With HSE12, we obtain for TiAlSi (space group No. 63) (same cell size and shape as TiGaSi) an average DOS within approximately ±0.2 eV of the Fermi level of 0.280 states/eV per atom.

With WC, we obtain for SrAuAg (space group P-6m2) an average DOS within approximately ±0.2 eV of the Fermi level of 0.344 states/eV per atom and a mean magnitude of the group velocity on the Fermi surface of 7.382 10⁵ m/s.

Calculations on Ti5Pt3 (space group No. 65) with HSE03 yield an average DOS within approximately ±0.2 eV of the Fermi level of 0.786 states/eV per atom.

Calculations on BaCu2Sn (space group No. 166) with r2SCAN+SOC yield an average DOS within approximately ±0.2 eV of the Fermi level of 0.341 states/eV per atom and a mean magnitude of the group velocity on the Fermi surface of 6.427 10⁵ m/s.

With WC, we obtain for SrAl2Y (space group Fm-3m) an average DOS within approximately ±0.2 eV of the Fermi level of 0.614 states/eV per atom and a mean magnitude of the group velocity on the Fermi surface of 5.021 10⁵ m/s.

Calculations on L21 MnRu2Sn with optB86b-vdW+SOC (remark: not the ground state) yield an average DOS within approximately ±0.2 eV of the Fermi level of 0.775 states/eV per atom, a largest on-site spin moment of 3.088 Bohr magnetons and a max. abs. orbital moment on a single atom of 0.048 Bohr magnetons. Experiment gives it an ordered moment of 3.4 μB (for Mn, 15 K, neutron powder diffraction).

With DFT (r2SCAN), we obtain for CoPtAl2 (space group Pmc21) an average DOS within approximately ±0.2 eV of the Fermi level of 0.533 states/eV per atom.

With HISS, we obtain for La4Mg3Ga (space group No. 166) an average DOS within approximately ±0.2 eV of the Fermi level of 0.915 states/eV per atom.

With DFT-PBEsol, we obtain for Zr2CrN (space group No. 166) an average DOS within approximately ±0.2 eV of the Fermi level of 0.798 states/eV per atom, a mean magnitude of the group velocity on the Fermi surface of 2.904 10⁵ m/s, a spin polarisation of the electronic states near the Fermi level of -35.12 %, a Voigt–Reuss–Hill shear modulus of 61.90 GPa, a VRH Young's modulus of 161.0 GPa and an elastic constant C11 of 307.9 GPa.

With TM, we obtain for HfTiSi (space group P4/nmm) (+1.6% uniaxial strain along [110]) an average DOS within approximately ±0.2 eV of the Fermi level of 0.813 states/eV per atom, an E_strain of 2.934 meV atom⁻¹ and a longitudinal stress in uniaxial tension (+) or compression (−) of 3.803 GPa.

Calculations on Mo3Ru (space group No. 10) (same cell size and shape as Mo3Ag) with DFT-PBEsol yield an average DOS within approximately ±0.2 eV of the Fermi level of 1.184 states/eV per atom and a mean magnitude of the group velocity on the Fermi surface of 3.720 10⁵ m/s.

With hybrid DFT (HSE06), we obtain for TiNbMoCu (space group No. 216) (+1% biaxial strain in (001), no Poisson relaxation) an average DOS within approximately ±0.2 eV of the Fermi level of 0.770 states/eV per atom, a mean magnitude of the group velocity on the Fermi surface of 4.116 10⁵ m/s, an E_strain of 3.697 meV atom⁻¹ and an average in-plane stress (σxx + σyy)/2 (tensile > 0) of 3.710 GPa.

With PBEsol+SOC, we obtain for AgCuCl6 (space group No. 149) an average DOS within approximately ±0.2 eV of the Fermi level of 1.042 states/eV per atom.

With M11-L, we obtain for Cu3SbS4 (space group P-43m) an average DOS within approximately ±0.2 eV of the Fermi level of 0.228 states/eV per atom.

Calculations on TaIr2Cu (space group No. 139) (under biaxial strain of +0.8% in the (001) plane) with DFT (r2SCAN) yield an average DOS within approximately ±0.2 eV of the Fermi level of 0.455 states/eV per atom, a mean magnitude of the group velocity on the Fermi surface of 5.778 10⁵ m/s, an E_strain of 1.118 meV atom⁻¹ and an average in-plane stress (σxx + σyy)/2 (tensile > 0) of 1.656 GPa.

Calculations on NiIn2 (space group No. 225) (under biaxial strain of +1% in the (001) plane) with DFT-PBEsol yield an average DOS within approximately ±0.2 eV of the Fermi level of 0.445 states/eV per atom, a mean magnitude of the group velocity on the Fermi surface of 9.642 10⁵ m/s, an E_strain of 2.044 meV atom⁻¹ and an average in-plane stress (σxx + σyy)/2 (tensile > 0) of 1.629 GPa.

Calculations on HfTiPd2W2 (space group No. 44) (uniaxial [010] strain of +2.25%) with SCAN yield an average DOS within approximately ±0.2 eV of the Fermi level of 1.061 states/eV per atom.

With DFT-PBEsol, we obtain for cubic BaMoO3 (uniaxial ε_[111] = -3%, ε⊥ = 0) an average DOS within approximately ±0.2 eV of the Fermi level of 0.348 states/eV per atom, an E_strain of 12.50 meV atom⁻¹ and a longitudinal stress in uniaxial tension (+) or compression (−) of -10.23 GPa.

With DFT-PBEsol, we obtain for Pd2AuIn4 (space group No. 12) an average DOS within approximately ±0.2 eV of the Fermi level of 0.401 states/eV per atom.

With hybrid DFT (HSE06), we obtain for Ba2YPdO6 (space group No. 225) an average DOS within approximately ±0.2 eV of the Fermi level of 0.805 states/eV per atom.

Calculations on Mg2GaSi (space group Amm2) with DFT (LDA) yield an average DOS within approximately ±0.2 eV of the Fermi level of 0.221 states/eV per atom and a mean magnitude of the group velocity on the Fermi surface of 8.329 10⁵ m/s.

With WC, we obtain for RuAg3 (space group No. 187) (same cell size and shape as RuRh3) an average DOS within approximately ±0.2 eV of the Fermi level of 0.767 states/eV per atom, a mean magnitude of the group velocity on the Fermi surface of 4.272 10⁵ m/s and a spin polarisation of the electronic states near the Fermi level of 5.25 %.

Calculations on Hf2VPt (space group P4/mmm) with OFR2 yield an average DOS within approximately ±0.2 eV of the Fermi level of 0.995 states/eV per atom and a mean magnitude of the group velocity on the Fermi surface of 3.631 10⁵ m/s.

Calculations on HfCuIn (space group No. 186) with DFT (r2SCAN) yield an average DOS within approximately ±0.2 eV of the Fermi level of 0.225 states/eV per atom.

With rSCAN, we obtain for CaIr2O6 (space group No. 162) (same cell size and shape as BaIr2O6) an average DOS within approximately ±0.2 eV of the Fermi level of 0.523 states/eV per atom, a spin polarisation of the electronic states near the Fermi level of -94.76 % and a largest on-site spin moment of 1.091 Bohr magnetons.

With rMS-RPBEl, we obtain for MnFe2ZnN (space group No. 123) (under biaxial strain of +1% in the (110) plane) an average DOS within approximately ±0.2 eV of the Fermi level of 0.512 states/eV per atom, a spin polarisation of the electronic states near the Fermi level of -46.04 % and a largest on-site spin moment of 3.360 Bohr magnetons.

Calculations on LiSrZnF6 (space group No. 149) with rSCAN yield an average DOS within approximately ±0.2 eV of the Fermi level of 1.040 states/eV per atom.

Calculations on Zr2Ag3 (space group P4/nmm) (+1% biaxial strain in the (100) plane) with DFT-PBEsol yield an average DOS within approximately ±0.2 eV of the Fermi level of 0.611 states/eV per atom, an E_strain of 0.750 meV atom⁻¹ and an average in-plane stress (σxx + σyy)/2 (tensile > 0) of 0.748 GPa.

Calculations on LaPt4Al3 (space group R-3m) with HISS yield an average DOS within approximately ±0.2 eV of the Fermi level of 0.231 states/eV per atom.

With revTPSS, we obtain for RbCu4S3 (space group No. 123) (remark: doubtful: the average over energy may be far from the value at the Fermi level itself, and can even change the other way) an average DOS within approximately ±0.2 eV of the Fermi level of 0.533 states/eV per atom.

Calculations on Zr2Ga (space group No. 139) with DFT-PBEsol yield an average DOS within approximately ±0.2 eV of the Fermi level of 0.908 states/eV per atom, a mean magnitude of the group velocity on the Fermi surface of 3.644 10⁵ m/s, a direction-averaged ωp of 4.638 eV, a ħω_p,ab of 4.896 eV, a Drude plasma energy ħω_p along the c axis of 4.075 eV and an orientationally averaged ρλ figure of merit of 11.20 10⁻¹⁶ Ω m².

With rVV10, we obtain for Hg7Sn (space group No. 225) an average DOS within approximately ±0.2 eV of the Fermi level of 0.335 states/eV per atom.